Calculated properties

Mg2ZnP2 (P3m1, No. 156) was studied in r²SCAN, where its cell volume per atom equals 18.3 Å³ per atom.
Within r²SCAN, CoRh2Se4 (C2/m, No. 12) is found to have a cell volume per atom of 18.6 Å³ per atom.
BaTi(PO4)2 (P-3m1, No. 164) was studied in r²SCAN, where its cell volume per atom equals 14.1 Å³ per atom.
Y4Co4Ga (C2/m) was studied in r²SCAN, where its cell volume per atom equals 19.6 Å³ per atom.
Within r²SCAN, V2GaN (P63/mmc, No. 194) is found to have a cell volume per atom of 11.7 Å³ per atom.
Within r²SCAN+U, CsCeMnO3 (Cmcm) is found to have a cell volume per atom of 20.4 Å³ per atom.
Within r²SCAN, BaRh5As3 (Cmcm, No. 63) is found to have a cell volume per atom of 17.8 Å³ per atom.
InAsTe3 (P21/m) was studied in optB86b-vdW, where its cell volume per atom equals 29.8 Å³ per atom.
trinickel silicide (P63/mmc, No. 194) was studied in r²SCAN, where its cell volume per atom equals 10.4 Å³ per atom.
NaScTiO4 (Pmc21, No. 26) was studied in r²SCAN, where its cell volume per atom equals 11.0 Å³ per atom.
SmNpO4 (Fddd, No. 70) was studied in r²SCAN, where its cell volume per atom equals 13.4 Å³ per atom.
Hf2Fe3Si (P63/mmc, No. 194) was studied in r²SCAN+rVV10, where its cell volume per atom equals 14.0 Å³ per atom.
Ca3SbN (Pm-3m) was studied in r²SCAN, where its cell volume per atom equals 22.8 Å³ per atom. When Ca3SbN (Pm-3m) is measured, the volume is 22.87 Å³/atom (diffraction).
Within optB86b-vdW, GaSI (Pca21, No. 29) is found to have a cell volume per atom of 30.3 Å³ per atom.
Within r²SCAN, La2Mo4O15 (P-1, No. 2) (non-spin-polarized) is found to have a cell volume per atom of 15.8 Å³ per atom.
Within r²SCAN, RbLiMoO4 (P63) is found to have a cell volume per atom of 17.9 Å³ per atom.
Within r²SCAN, LiMgSb (P63mc) is found to have a cell volume per atom of 24.4 Å³ per atom.
LiFe6Ge4 (R-3m) was studied in r²SCAN, where its cell volume per atom equals 13.1 Å³ per atom. Measurements on it find a volume of 13.13 Å³/atom (diffraction).
disodium peroxide (P-62m, No. 189) was studied in r²SCAN, where its cell volume per atom equals 12.1 Å³ per atom. Experiment gives it a volume of 12.40 Å³/atom (diffraction).
NiHf2N2 (I4/mmm, No. 139) was studied in r²SCAN, where its cell volume per atom equals 11.7 Å³ per atom.
CaMnSb2 (P4/nmm, No. 129) was studied in r²SCAN, where its cell volume per atom equals 26.1 Å³ per atom.
SrLa2Se4 (I-42d) was studied in HSE06, where its cell volume per atom equals 27.2 Å³ per atom.
Mn2ZnN (P63/mmc, No. 194) (non-spin-polarized) was studied in r²SCAN, where its cell volume per atom equals 10.6 Å³ per atom.
Within r²SCAN, Ti5MoN6 (P63/mmc, No. 194) is found to have a cell volume per atom of 9.6 Å³ per atom.